Simulation summary

| crystal | symmetry | case | theory | remark | mean atomic volume [Å³/atom] | lab value |
|---|---|---|---|---|---|---|
| trigonal Ca$_{2}$PI | P3m1, #156 | - | PET-OMat-S+D3(BJ) (machine-learned potential) | - | 32 | Ca2PI (R-3m): volume = 29.75 Å³/atom (diffraction) |
| monoclinic InAl$_{2}$GaP$_{3}$As | Pm, #6 | - | DFT-PBEsol | - | 22 | - |
| trigonal SnTaVS$_{6}$ (tin tantalum vanadium sulfide) | P$\bar{3}$1m, #162 | - | r2SCAN+D3(BJ) | not the ground state; doubtful | 21 | - |
| monoclinic Ge$_{2}$Nb$_{2}$O$_{7}$ | C2/m, #12 | - | DFT-PBEsol | - | 15 | - |
| orthorhombic BaSrCuP$_{2}$ (barium strontium copper phosphide) | Cmc2$_{1}$, #36 | (001) in-plane biaxial strain of -1% | PET-OMAD-S (machine-learned potential) | - | 25 | - |
| rhombohedral Sn$_{3}$CdS$_{2}$Se$_{2}$ | R$\bar{3}$m, #166 | - | DFT-PBEsol | - | 24 | - |
| SbInO3 | Cm | - | DFT-r2SCAN | - | 16 | - |
| tetragonal intermetallic Rh$_{8}$Cu | I4/mmm, #139 | - | GFN1-xTB (tight binding) | - | 14 | - |
| trigonal Mg$_{2}$HgZnS$_{4}$ (magnesium mercury zinc sulfide) | P3m1, #156 | - | MACE-MPA-0 (machine-learned potential) | - | 23 | - |
| tetragonal intermetallic FePt$_{6}$In | P4/mmm, #123 | - | PET-OMat-S (machine-learned potential) | - | 16 | - |
| monoclinic K$_{2}$SnI$_{6}$ (potassium tin iodide) | P2$_{1}$/c, #14 | - | DFT-PBEsol | - | 40 | - |
| tetragonal intermetallic LaBi | P4/mmm, #123 | at a pressure of 6 GPa | WC | - | 28 | - |